Simulation summary

lithium zinc gallium selenide (LiZn₂GaSe₄) (I4̄2m, #121); HSE; calculated band-gap energy 2.72 eV
TaMoCo4 (F-43m); PBEsol+SOC; calculated band-gap energy 0.00 eV
silver manganese indium telluride (AgMn₂InTe₄) (I4̄2m, #121), biaxially strained by -0.75% in the (001) plane; r²SCAN; calculated band-gap energy 1.49 eV
MoW3O12 (Pm), -0.8% biaxial strain in the (001) plane; SCAN0; calculated band-gap energy 3.70 eV
AsSI (P3m1); rev-vdW-DF2; calculated band-gap energy 1.49 eV
IrCu2Al3 (P-3m1); HSE; calculated band-gap energy 0.00 eV
ordered ZnSiAs₁.₅P₀.₅ (C2, #5); r²SCAN; calculated band-gap energy 1.43 eV
calcium thioaluminate (P4̄2m, #111); GGA-PBEsol; calculated band-gap energy 2.46 eV [observed: CaAl2S4 (Fddd): band gap 4.83 eV (single crystal, 13 K, optical absorption)]
hafnium vanadium titanium nitride (HfVTi₂N₄) (Cmmm, #65); HSE; calculated band-gap energy 0.00 eV
intermetallic Pd₄Cu₃ (R3, #146); GGA-PBEsol; calculated band-gap energy 0.00 eV
Ce4Mn4SiGe3 (I4mm), at 20 GPa; r²SCAN; calculated band-gap energy 0.00 eV
beryllium zinc selenide (Be₂ZnSe₃) (Cc, #9), biaxially strained by +1.2% in the (001) plane; PBEsol+D3(BJ); calculated band-gap energy 2.50 eV
ZrTiPSe2 (P2/m); vdW-DF3-opt1; calculated band-gap energy 0.00 eV
intermetallic Y₄TiAl₅ (P4/mmm, #123); r²SCAN+rVV10; calculated band-gap energy 0.00 eV
Ag₂LaSe₆Sr₂Y (Cm, #8); GGA-PBEsol; calculated band-gap energy 0.71 eV
titanium vanadium silicide (Ti₂VSi₃) (Amm2, #38); r²SCAN+D3(BJ)-ATM; calculated band-gap energy 0.00 eV